{"formula": "Ge3Si5", "sg": "Cm", "case": "+3% uniaxial strain along [100], other dimensions held", "xc": "DFT (PBEsol)", "mean distance to the nearest neighbour [Å]": 2.385, "shortest distance from Si to its first shell of neighbours [Å]": 2.359, "longest distance from Si to its first shell of neighbours [Å]": 2.449}
{"formula": "Ga5SbSe9", "case": "two-dimensional structure", "xc": "DFT (PBEsol)", "mean distance to the nearest neighbour [Å]": 2.477, "height between the outermost atoms [Å]": 7.495, "lattice constant a [Å]": 3.746, "lattice constant b [Å]": 19.27, "mean distance from the Ga site to its 6 nearest neighbours [Å]": 2.712}
{"formula": "Ge2SbGaTe5", "sg": "No. 156", "xc": "rev-vdW-DF2", "volume [Å³/atom]": 28.4}
{"formula": "TiZrCN", "sg": "No. 160", "xc": "DFT (PBEsol)", "density of states within about 0.2 eV of the Fermi level [states/eV per atom]": 0.299, "mean Fermi velocity [10⁵ m/s]": 6.704}
{"formula": "TaNbAl6", "sg": "No. 12", "xc": "PET-MAD-S 1.6 (machine-learned potential)", "volume [Å³/atom]": 15.7}
{"formula": "wurtzite gallium nitride", "case": "uniaxially strained by +0.5% along [11-20]", "xc": "DFT (PBE)", "volume [Å³/atom]": 11.8, "experiment": "unstrained GaN (P63mc): volume = 11.52 Å³/atom (diffraction)"}
{"formula": "Ge3Si11", "sg": "No. 44", "case": "uniaxially strained by -1.5% along [100]", "xc": "r2SCAN meta-GGA", "calculated smallest direct gap [eV]": 0.590}
{"formula": "MgZnO2", "sg": "P3m1", "case": "+2% biaxial strain in the (0001) plane", "xc": "revPBE", "hole mass (harmonic mean over directions) [m_e]": 0.750, "energy relative to the unstrained cell [meV/atom]": 5.038, "mean in-plane stress, positive in tension [GPa]": 2.884}
{"formula": "germanium diselenide (GeSe2)", "case": "two-dimensional structure", "xc": "PBE+D3(BJ)", "calculated band gap [eV]": 0.00}
{"formula": "WMoO6", "sg": "No. 6", "xc": "rVV10", "lattice constant a [Å]": 3.876, "lattice constant b [Å]": 3.746, "lattice constant c [Å]": 7.290, "density [g/cm³]": 6.062, "mean distance to the nearest neighbour [Å]": 1.791, "β of the conventional cell [°]": 103.4}
{"formula": "VMoN2", "sg": "No. 156", "case": "P3m1 atomic arrangement with 19% mixed pairs", "xc": "DFT (PBE)", "volume [Å³/atom]": 9.4}
{"formula": "hcp cadmium", "xc": "CHGNet 0.3.0 (machine-learned potential)", "remark": "without LO-TO splitting", "highest zone-center phonon frequency [cm-1]": 56}
{"formula": "HfVS4", "case": "two-dimensional structure", "xc": "DFT (PBEsol)", "work function [eV]": 5.77}
{"formula": "SnGeC6", "sg": "P-42m", "xc": "PET-OMat-S (machine-learned potential)", "bulk modulus [GPa]": 217}
{"formula": "CsW3Cl9", "sg": "No. 147", "case": "biaxially strained by -1.6% in the (0001) plane", "xc": "r2SCAN meta-GGA", "strain normal to the (0001) plane [%]": 4.522}
{"formula": "Ta5MoN6", "sg": "P-6m2", "case": "-1.2% biaxial strain in the (0001) plane", "xc": "r2SCAN meta-GGA", "lattice constant a [Å]": 2.901, "lattice constant c [Å]": 17.31, "density [g/cm³]": 14.28, "mean distance to the nearest neighbour [Å]": 2.208, "shortest distance from Mo to its first shell of neighbours [Å]": 2.194, "longest distance from Mo to its first shell of neighbours [Å]": 2.194}
{"formula": "RuTiSi4", "sg": "No. 166", "xc": "DFT (PBE)", "remark": "doubtful: it includes the strain energy of another functional's geometry", "formation energy [eV/atom]": -0.32}
{"formula": "Cr3RuCN3", "sg": "No. 156", "case": "lattice fixed to that of Mo3RuCN3", "xc": "DFT (PBE)", "density of states within about 0.2 eV of the Fermi level [states/eV per atom]": 0.586, "spin polarisation near the Fermi level [%]": 8.37, "largest spin moment on one atom [μB]": 2.034}
{"formula": "cubic perovskite magnesium metastannate", "xc": "DFT (PBEsol)", "density [g/cm³]": 4.997, "mean distance to the nearest neighbour [Å]": 2.160, "lattice constant a [Å]": 3.989, "mean distance from the Mg site to its 12 nearest neighbours [Å]": 2.821}
{"formula": "CoCuAl3", "sg": "No. 156", "case": "biaxially strained by +2% in the (11-20) plane", "xc": "CHGNet 0.3.0 (machine-learned potential)", "volume [Å³/atom]": 14.3}
{"formula": "MgCd4ZnS6", "sg": "No. 156", "case": "biaxially strained by +1.2% in the (10-10) plane", "xc": "r2SCAN meta-GGA", "calculated band gap [eV]": 1.78}
{"formula": "FePdAgIn", "sg": "F-43m", "case": "at 8 GPa", "xc": "LAK", "density of states at the Fermi level [states/eV per atom]": 0.430, "mean Fermi velocity [10⁵ m/s]": 5.781, "spin polarisation near the Fermi level [%]": -40.29, "largest spin moment on one atom [μB]": 3.267}
{"formula": "MgZn4S5", "sg": "R3m", "case": "+1% biaxial strain in the (0001) plane", "xc": "DFT-LDA", "lattice constant a [Å]": 3.824, "lattice constant c [Å]": 46.25, "density [g/cm³]": 3.795, "mean distance to the nearest neighbour [Å]": 2.311, "shortest distance from S to its first shell of neighbours [Å]": 2.298, "longest distance from S to its first shell of neighbours [Å]": 2.429}
{"formula": "KLuCo2F8", "sg": "No. 97", "xc": "PBE+U", "formation energy [eV/atom]": -3.14}
{"formula": "MnFe2", "sg": "No. 69", "case": "applied [001]–[100] shear of +4.5%", "xc": "DFT (PBEsol)", "calculated band gap [eV]": 0.00}
{"formula": "CdZnSi4O10", "sg": "No. 38", "xc": "r2SCAN meta-GGA", "volume [Å³/atom]": 10.0}
{"formula": "TiSnSe4", "case": "two-dimensional structure, +0.8% in-plane biaxial strain", "xc": "DFT (PBEsol)", "work function [eV]": 5.81}
{"formula": "Co3Cu3Cd2N2", "sg": "No. 115", "case": "+2.4% (001) biaxial strain, out-of-plane dimension fixed", "xc": "DFT (PBEsol)", "density of states within about 0.2 eV of the Fermi level [states/eV per atom]": 0.449, "spin polarisation near the Fermi level [%]": -30.12, "largest spin moment on one atom [μB]": 0.931, "energy relative to the unstrained cell [meV/atom]": 16.63, "mean in-plane stress, positive in tension [GPa]": 9.100}
{"formula": "La2ScAlO6", "sg": "No. 87", "case": "biaxially strained by +1.6% in the (001) plane", "xc": "DFT (PBEsol)", "energy relative to the unstrained cell [meV/atom]": 5.507, "mean in-plane stress, positive in tension [GPa]": 4.779}
{"formula": "Li4NiPdAs4", "sg": "No. 12", "case": "biaxially strained by -1% in the (001) plane", "xc": "DFT (PBEsol)", "volume [Å³/atom]": 16.8}
{"formula": "BaSnN2C2S2Cl2", "sg": "No. 6", "case": "biaxially strained by -0.8% in the (001) plane", "xc": "DFT (PBE)", "mean electron effective mass [m_e]": 0.87}
{"formula": "Ti3VGe4Si4", "sg": "No. 44", "xc": "MACE-MPA-0 (machine-learned potential)", "lowest optical phonon at the zone centre (negative if imaginary) [cm⁻¹]": 94.43}